{"formula": "HgCdSeTe", "sg": "Pmm2", "xc": "Stillinger-Weber (force field)", "volume [Å³ per atom]": 31}
{"formula": "RbCaF3", "sg": "Pm-3m", "xc": "PBEsol", "lowest optical phonon at the zone centre (negative if imaginary) [cm⁻¹]": 52.69}
{"formula": "Zn2SSe", "sg": "P3m1", "case": "-2.25% uniaxial strain along [0001]", "xc": "PBEsol", "mean transverse strain [%]": 0.598}
{"formula": "Hf2MoN3", "sg": "P-3m1", "case": "-1.2% biaxial strain in the (0001) plane", "xc": "PBE", "density of states within about 0.2 eV of the Fermi level [states/eV per atom]": 0.448, "energy relative to the unstrained cell [meV/atom]": 2.648, "mean in-plane stress, positive in tension [GPa]": -3.296}
{"formula": "GeSb2SeTe3", "case": "2D form", "xc": "PBEsol", "remark": "doubtful: the k-points may have missed a band edge, or a crossing of bands", "ionization energy [eV]": 5.0}
{"formula": "Th2N2BrCl", "sg": "P2_1/m", "case": "-1.5% biaxial strain in the (001) plane", "xc": "r2SCAN", "remark": "doubtful", "hole mass (harmonic mean over directions) [m_e]": 1.150}
{"formula": "AlBNP", "sg": "P-6m2", "case": "-0.75% biaxial strain in the (0001) plane", "xc": "PET-OMat-S+D3(BJ) (machine-learned potential)", "energy relative to the unstrained cell [meV/atom]": 3.118, "mean in-plane stress, positive in tension [GPa]": -4.704}
{"formula": "LiNbO3", "sg": "C2/m", "observed": "LiNbO3 (R3c): volume 10.63 Å³/atom (293 K, diffraction)", "xc": "MACE-MPA-0 (machine-learned potential)", "volume [Å³ per atom]": 13}
{"formula": "SnPtS2Se2", "sg": "P3m1", "case": "+1.2% uniaxial strain along [1-100]", "xc": "r²SCAN+D3(BJ)", "energy relative to the unstrained cell [meV/atom]": 1.297, "uniaxial stress, positive in tension [GPa]": 1.563}
{"formula": "WNiAl2", "sg": "Fm-3m", "xc": "r2SCAN", "remark": "without LO-TO splitting", "highest zone-center phonon [cm⁻¹]": 317}
{"formula": "Zn2SnGeO6", "sg": "R3", "case": "-3% biaxial strain in the (0001) plane", "xc": "PBE", "volume [Å³ per atom]": 10}
{"formula": "T′-La2CuO4", "sg": "I4/mmm", "case": "+1.5% uniaxial strain along [100], other dimensions held", "xc": "PBE+D3", "remark": "doubtful", "density of states within about 0.2 eV of the Fermi level [states/eV per atom]": 0.141}
{"formula": "InGaSSe", "case": "2D form", "xc": "r2SCAN", "calculated band gap [eV]": 1.8}
{"formula": "rock-salt BP", "xc": "PET-OMat-S (machine-learned potential)", "energy relative to the zinc blende structure [meV/atom]": 1034}
{"formula": "NbSnS3Se", "sg": "P3m1", "xc": "PW91", "remark": "doubtful: it includes the strain energy of another functional's geometry", "formation energy [eV per atom]": -0.6}
{"formula": "WMo7Ir5Pt3", "sg": "Pm", "case": "-1% uniaxial strain along [001]", "xc": "PBEsol", "density of states within about 0.4 eV of the Fermi level [states/eV per atom]": 0.584, "energy relative to the unstrained cell [meV/atom]": 2.342, "uniaxial stress, positive in tension [GPa]": -4.849}